Q: What does PBE give for the (111) surface of diamond (carbon) (18.6 Å film with H-terminated surfaces)?
A: The theoretical direct band gap is 2.594 eV.
Measurements on bulk C (diamond, Fd-3m) find a smallest direct gap of 7.3 eV (298 K).

Task: estimate the WC result for a (10-10) thin film of zinc telluride (about 11 Å thick, with selenium in place of the outermost tellurium).
Answer: theoretical direct band gap 1.500 eV

Task: estimate the HSE06@PBE result for an ultrathin sheet of indium oxide bromide (space group Pmmn) (1L nanosheet).
Answer: theoretical direct band gap 3.499 eV

Q: What does HSE06 give for orthorhombic perovskite scandium orthoaluminate?
A: The theoretical direct band gap is 6.653 eV.

Q: What does HSE06@PBE give for the (11-20) surface of Si5Sn (space group P3m1) (4.0 Å film with H-terminated surfaces)?
A: The theoretical direct band gap is 2.751 eV.

Task: estimate the HSE06@PBE result for the (0001) surface of β-Si3N4 (space group P63/m) (7.2 Å film).
Answer: theoretical direct band gap 3.355 eV
Measurements on bulk Si3N4 (Fd-3m) find a band gap of 4.85 eV (powder, soft X-ray emission and absorption).

Q: What does HSE06+D3(BJ) give for the (11-20) surface of AlInS3 (space group R3c) (12.7-Å-thick slab)?
A: The theoretical direct band gap is 2.451 eV.

Task: estimate the HSE06@PBE result for the (10-10) surface of F3LiNa2 (space group P-3m1) (8.2-Å-thick slab).
Answer: theoretical direct band gap 7.289 eV

Q: What does PBE0@PBE give for the (11-20) surface of AlN2Y (space group P3m1) (8.6-Å-thick slab)?
A: The theoretical direct band gap is 3.552 eV.

Task: estimate the PBE+D3(BJ) result for the (100) surface of CuIn2PS2 (space group I-4m2) (8.0-Å-thick slab).
Answer: theoretical direct band gap 0.361 eV

Q: What does HSE06 give for AsCa4OSb (space group I4mm)?
A: The theoretical direct band gap is 2.081 eV.

Task: estimate the TPSS result for Cd2MgS3 (space group P3m1).
Answer: theoretical direct band gap 1.808 eV

Task: estimate the HSE06 result for ordered CdS0.5Se0.5 (space group P3m1).
Answer: theoretical direct band gap 1.784 eV

Q: What does HSE06 give for the (10-10) surface of wurtzite aluminium arsenide (space group P6_3mc) (13.8-Å-thick slab)?
A: The theoretical direct band gap is 2.373 eV.
As measured, bulk AlAs (F-43m) has a smallest direct gap of 3.13 eV.

Q: What does PBE give for ordered In0.5Al0.5P (space group P3m1)?
A: The theoretical direct band gap is 1.655 eV.
Measurements on In0.5Al0.5P (zincblende random alloy, F-43m) find a smallest direct gap of 2.6 eV (film, low-temperature optical absorption).

Q: What does HSE06 give for scandium orthotantalate (space group P-1)?
A: The theoretical direct band gap is 5.134 eV.

Task: estimate the LDA result for the (100) surface of dicesium trisulfide (space group Cmc2_1) (7.6-Å-thick slab).
Answer: theoretical direct band gap 1.562 eV

Q: What does HSE06 give for ordered Sn0.5Si0.5C (space group P6_3mc)?
A: The theoretical direct band gap is 3.072 eV.

Task: estimate the PBEsol result for the (010) surface of rubidium aluminate (space group Pna2_1) (11.9-Å-thick slab).
Answer: theoretical direct band gap 2.813 eV

Task: estimate the HSE06@PBE result for the (10-10) surface of 6H-zinc monosulfide (4.4-Å-thick slab).
Answer: theoretical direct band gap 1.797 eV
Experiment gives bulk ZnS (6H, P63mc) a band gap of 3.84 eV.

Task: estimate the HSE06@PBE result for Hf2S3Se3Zr (space group Cm).
Answer: theoretical direct band gap 1.573 eV

Q: What does PBEsol give for ordered PbSe0.2Te0.8 (space group I4/mmm)?
A: The theoretical direct band gap is 0.385 eV.

Task: estimate the HSE06 result for the (11-20) surface of Bi2O6Sr (space group P-31m) (8.4-Å-thick slab).
Answer: theoretical direct band gap 2.322 eV

Q: What does HSE06@PBE give for a (100) thin film of Al2As3Ga (roughly 8 Å in thickness, a {110} face of the cubic parent, outermost arsenic substituted with phosphorus)?
A: The theoretical direct band gap is 2.258 eV.